Q: What does r²SCAN give for O₄RuV (#65) (remark: doubtful: it includes the strain energy of another functional's geometry)?
A: The formation energy is -1.88 eV per atom.

As measured, unstrained SiC (4H, P63mc) has a static permittivity of 10.2.
Task: estimate the GGA-PBE result for 4H-SiC (P63mc) (+2.4% biaxial strain in the (0001) plane).
Answer: static dielectric constant 10.8

Q: What does WC give for C₂HfSi (#160) (remark: doubtful: it includes the strain energy of another functional's geometry)?
A: The formation energy is -0.03 eV per atom.

Measurements on CoPt (L1_0, P4/mmm) find a saturation moment per atom of 0.95 μB (sample only partially ordered, neutron diffraction).
Q: What does LAK give for CoPt (Pm-3m)?
A: The magnetic moment is 1.27 μB per atom.

Q: What does PET-OMat-S (machine-learned potential) give for ordered Ga₀.₈Al₀.₂As (#82) (remark: without LO-TO splitting)?
A: The highest zone-center phonon is 334 cm⁻¹.

Q: What does r2SCAN+D3(BJ) give for HfN₄Ti₂Zr (#12)?
A: The density of states within about 0.2 eV of the Fermi level is 0.388 states/eV per atom.

Task: estimate the GGA-PBE result for C₃Si (#156).
Answer: calculated band gap 1.16 eV

Q: What does GGA-PBEsol give for a 2D sheet of As₂S₃ (in-plane uniaxial ε = -1%, ⊥ shortest lattice translation)?
A: The lowest optical phonon at the zone centre (negative if imaginary) is 33.41 cm⁻¹.

Q: What does GGA-PBE give for BaHf₂O₆Sr (#225) (remark: doubtful)?
A: The hole mass (harmonic mean over directions) is 1.268 m_e.

Q: What does GGA-PBEsol give for SiIn (P63mc)?
A: The density is 4.578 g/cm³, the mean distance to the nearest neighbour is 2.546 Å, the lattice constant a is 3.946 Å, the lattice constant c is 7.688 Å and the shortest distance from In to another atom is 2.546 Å.

Task: estimate the PET-OMat-S (machine-learned potential) result for GeSc2S2Te2 (R3m) (remark: doubtful: it includes the strain energy of another functional's geometry).
Answer: formation energy -0.50 eV per atom

Q: What does r²SCAN give for Li₂NO₂P (#36) (biaxial ε_∥ = +1%, (010) plane) (remark: without LO-TO splitting)?
A: The highest zone-center phonon is 1099 cm⁻¹.

Q: What does PBE+D3 give for AlAs₃Ga₂ (#44) (+1.6% [010] uniaxial strain, lateral dimensions fixed)?
A: The hole mass (harmonic mean over directions) is 0.105 m_e, the energy relative to the unstrained cell is 2.349 meV/atom and the uniaxial stress, positive in tension is 1.992 GPa.

In experiments on O6PbSb2 (P-31m), the optical gap is 3.54 eV (taking the edge as indirect, at an unstated temperature, by diffuse reflectance, on a powder).
Q: What does GGA-PBE give for rosiaite-type O₆PbSb₂ (+1.5% equibiaxial strain in (11-20), other strain components zero)?
A: The calculated band gap is 1.98 eV.

Q: What does GGA-PBE give for N-phase NaNbO₃?
A: The shear modulus (Hill average) is 43.61 GPa, the Young's modulus (Hill average) is 114.6 GPa, the elastic constant C11 is 191.5 GPa, the elastic constant C12 is 66.93 GPa, the elastic constant C13 is 57.10 GPa and the elastic constant C33 is 177.6 GPa.

Q: What does GGA-PBEsol give for ordered K₀.₅Li₀.₅Te (#194) (6 GPa) (remark: without LO-TO splitting)?
A: The highest zone-center phonon is 272 cm⁻¹.

Task: estimate the vdW-DF result for Bi₂In₂Li₃ (#12).
Answer: formation energy -0.22 eV per atom

Q: What does PBE+D3(BJ) give for ordered SnS₁.₇₅Se₀.₂₅ (#8) (ε_[001] = -1%, uniaxial)?
A: The longest distance from Se to its first shell of neighbours is 2.694 Å and the mean transverse strain is 0.279 %.

Task: estimate the HSE06 result for a 2D sheet of ordered Hf₀.₅Zr₀.₅S₂ (under an in-plane biaxial strain of +1.5%).
Answer: ionization energy 7.05 eV

Task: estimate the MACE-MPA-0 (machine-learned potential) result for CdCs₆NiO₂ (#187) (biaxial ε_∥ = -0.5%, (10-10) plane).
Answer: volume 48.9 Å³ per atom

Task: estimate the MACE-MPA-0 (machine-learned potential) result for AlBIn₂Sb₄ (#115).
Answer: elastic constant C44 24.35 GPa, Poisson's ratio (Hill average) 0.334, Vickers hardness (empirical estimate) 2.791 GPa, longitudinal speed of sound in a polycrystal 3.750 km/s, transverse speed of sound in a polycrystal 1.872 km/s and elastic Debye temperature 201.9 K

Task: estimate the r²SCAN result for AsBInSb (#156).
Answer: density of states within about 0.2 eV of the Fermi level 0.378 states/eV per atom and mean Fermi velocity 7.868 10⁵ m/s

Q: What does PET-MAD-S 1.6 (machine-learned potential) give for vacancy-ordered double perovskite Br₆K₂Sn (#225) (biaxial ε_∥ = -0.5%, (110) plane) (remark: without LO-TO splitting)?
A: The highest zone-center phonon is 218 cm⁻¹.

Q: What does GGA-PBEsol give for HfS₉Sn₂Sr₃ (#65)?
A: The formation energy is -1.14 eV per atom.